Calculated properties

Formula	Space group	Method	Net magnetic moment [μB per atom]	expt.
La2RhCu	P21/m	r2SCAN	0.00	-
Mg2CrGa3	Amm2	r2SCAN	0.00	-
KSi₆O₂N₇	Cm	HSE06	0.00	-
Ga₇InN₈	Cm	r²SCAN+rVV10	0.00	-
ZrGe2O6	P-31m	r2SCAN	0.00	-
Hf4MnZn3	P4/mmm	r2SCAN	0.00	-
Fe₄CoZnO₈	F-43m	r²SCAN+U	1.21	Co0.5Zn0.5Fe2O4 (alloy, Fd-3m): saturation moment per atom = 0.8286 μB (nanostructure, 4 K, VSM to 10 T)
NaTl-type CdLi	-	r2SCAN	0.00	-
Nb₂SiC	P6₃/mmc	r2SCAN	0.00	-
BiLa₄Te₇	P-42m	r²SCAN+rVV10	0.00	-
Sr₃SbBr₃	Pm-3m	r²SCAN+rVV10	0.00	-
Bi₂SrTe₄	R-3m	PBEsol	0.00	-
Ag2AsS2	Pc	r²SCAN+rVV10	0.00	-
Zn₂AgBO₄	Pmn2₁	r2SCAN	0.00	-
Ti₃MgN₄	Pm-3m	r2SCAN	0.00	-
Fe₂SrP₂	I4/mmm	r²SCAN+rVV10	0.00	-